Simulation summary

compound  space group  functional  remark  calculated bandgap energy [eV]  experiment
CeTi2O6  C2/m  HSE06 with spin-orbit coupling  -  3.6  band gap = 2.7 eV
NbBe8Sn7As16  I-4  r²SCANh  -  0.7  -
MnP-type PtGe  Pnma  r²SCAN+rVV10  -  0.0  band gap = 0 eV (B31, a metal, no gap)
Nb₂B  No. 164  DFT (r2SCAN)  -  0.0  -
scandium sesquiselenide  No. 70  DD-RSH-CAM with spin-orbit coupling  -  1.6  band gap = 2.13 eV
Ti₇Mo(CO₃)₁₆  No. 2  hybrid DFT (HSE06)  -  1.9  -
Cu12NbO4(PO4)3  P3m1  DD-r²SCANH with spin-orbit coupling  -  2.0  -
BaCoO₂  No. 152  r²SCAN+rVV10  -  0.8  -
tetragonal dysprosium orthoniobate  -  hybrid DFT (HSE06)  4f levels left out  5.5  DyNbO4 (monoclinic fergusonite, C2/c): band gap = 4.93 eV (powder, UV-vis diffuse reflectance)
Mg₂ZnS₃  No. 9  hybrid DFT (HSE06)  -  4.1  -
strontium diselenite  No. 2  hybrid DFT (HSE06)  -  4.7  -
bismuth metasilicate  No. 36  DD-r²SCANH with spin-orbit coupling  -  4.5  -
stannite Cu₂HgGeTe₄  -  HSEsol  -  0.4  -
AgAsO₃  No. 148  r²SCAN+rVV10  -  1.0  -
K2Na4Fe2O5  P42/mnm  r²SCAN+U  -  2.4  -
CaNbF6  R-3m  hybrid DFT (HSE06)  -  2.2  -